First-principles data

## AlTa2Ti2C3 [No. 156]
rSCAN results
D(E) averaged from about 0.4 eV below to about 0.4 eV above EF: 0.276 states/eV per atom

## RuPrSi2 [No. 11]
DFT (PBEsol) results
a: 4.424 Å
lattice constant b: 4.062 Å
c-axis lattice parameter: 8.162 Å
D_calc: 6.934 g/cm³
average nearest-neighbor distance ⟨dNN⟩: 2.505 Å
β (conventional cell): 103.2 deg
lab value: a = 4.471, b = 4.056, c = 8.272 Å (on the paper's own axes)

## ScTiCu4Al2 [I41/amd], (110) surface, 6.4 Å film
DFT (PBEsol) results
D(E) averaged from about 0.2 eV below to about 0.2 eV above EF: 0.607 states/eV per atom

## Au2Sc2Ba2Te3Se3 [No. 6]
r2SCAN meta-GGA results
hole eff. mass (directional harmonic avg.): 0.343 m0
ΔH_mix relative to BaScAuTe3 (P21/m) and BaScAuSe3 (P21/m): 56.00 meV per atom

## MnP-type tungsten monophosphide [No. 62], (110) surface plane, t_film = 8.4 Å
BEEF-vdW results
work function Φ: 4.9 eV

## Ga2AlTe3 [C2/m], neutral O interstitial, 36-atom cell, from the pure elements
r2SCAN+D3(BJ) results
formation energy E_f: -3.5 eV

## SnSrS2 [No. 31], (100) surface plane, t_film = 10.4 Å
WC results
EA: 3.3 eV

## Cs5AuAs2 [R-3m]
HSE06 hybrid DFT results
a: 6.282 Å
c-axis lattice parameter: 28.72 Å
D_calc: 5.133 g/cm³
average nearest-neighbor distance ⟨dNN⟩: 3.287 Å
shortest interatomic distance: 2.509 Å

## Fe3InSnPb [Amm2]
HSE06 hybrid DFT results
D(E) averaged from about 0.4 eV below to about 0.4 eV above EF: 0.363 states/eV per atom
spin polarization near EF: -18.40 %
max. atomic spin moment ms: 3.045 μB
ΔH_mix relative to Fe3InSn2 (P6/mmm) and Fe3InPb2 (P6/mmm): 5.457 meV per atom

## BNbO4 [F-43m]
SevenNet-l3i5 (machine-learned potential) results
volume per atom: 19 Å³ per atom
lab value: BNbO4 (I41/amd): volume 8.81 Å³/atom (diffraction)

## Mo3Ti5 [No. 25], Ta substitutional on Ti (Ta_Ti) (site 1 of 4), 1 of 20 replaced
r2SCAN meta-GGA results
D(E) averaged from about 0.4 eV below to about 0.4 eV above EF: 1.321 states/eV per atom

## Al3WHf2 [No. 166]
DFT-LDA results
D(E) averaged from about 0.4 eV below to about 0.4 eV above EF: 0.648 states/eV per atom

## Pd2HfSr [No. 123], neutral Sr-on-Pd antisite defect (Sr_Pd), 32-atom host supercell, chemical potentials taken from the elemental phases
PET-OMAD-S (machine-learned potential) results
formation energy E_f: 3.4 eV

## ZrCoPt2 [I4/mmm]
SevenNet-l3i5 (machine-learned potential) results
formation energy: -0.8 eV per atom

## D019 Ir3W, Rh substitutional on W (Rh_W), 1 of 6 replaced
r2SCAN+SOC results
D(E) averaged from about 0.4 eV below to about 0.4 eV above EF: 0.696 states/eV per atom

## BiTlNa2I6 [No. 146], neutral I vacancy (V_I) (site 1 of 2), 30-atom supercell
MVS results
total spin moment per cell: 1.017 μB
max. atomic spin moment ms: 0.459 μB